DFT results

r2SCAN predicts that silver thiophosphate (space group Pmn2₁) (-1% equibiaxial strain in (100)) has a cell volume per atom of 21.3 Å3/atom. Experimentally, unstrained Ag3PS4 (Pmn21) has a volume of 21.32 Å³/atom (diffraction).

PET-OMat-S (machine-learned potential) predicts that YAgAs (space group P6̄m2) has a cell volume per atom of 21.7 Å3/atom.

rSCAN gives AuGaS₂ (space group I4̄2d) a cell volume per atom of 21.4 Å3/atom.

HSE06 predicts that NaLiCa2AsP (space group Pm) has a cell volume per atom of 25.2 Å3/atom.

LDA predicts that GeAs2Te4 (space group R-3m) (-1.2% uniaxial strain along [1-100]) has a cell volume per atom of 26.5 Å3/atom.

r2SCAN predicts that MoIr₄Al₅ (space group P4/mmm) has a cell volume per atom of 13.7 Å3/atom.

HSE06 gives cesium azide (space group R3̄m) a cell volume per atom of 28.2 Å3/atom.

GFN1-xTB (tight binding) predicts that Si₂CN₄ (space group Aea2) (-1% equibiaxial strain in (001)) has a cell volume per atom of 14.2 Å3/atom.

PET-OMAD-S (machine-learned potential) gives InAlO₃ (space group R3m) (uniaxial strain ∥ [112̄0]: +1%) a cell volume per atom of 11.0 Å3/atom.

PET-OMAD-S (machine-learned potential) gives zinc selenide a cell volume per atom of 22.4 Å3/atom. Experimentally, ZnSe (F-43m) has a volume of 22.76 Å³/atom (diffraction).

PET-OMat-S (machine-learned potential) predicts that BaPdLiGa (space group R3m) has a cell volume per atom of 25.4 Å3/atom.

PET-OMat-S (machine-learned potential) predicts that Mg₂CdZnTe₄ (space group Cm) (uniaxial strain ∥ [010]: -0.75%) has a cell volume per atom of 33.6 Å3/atom.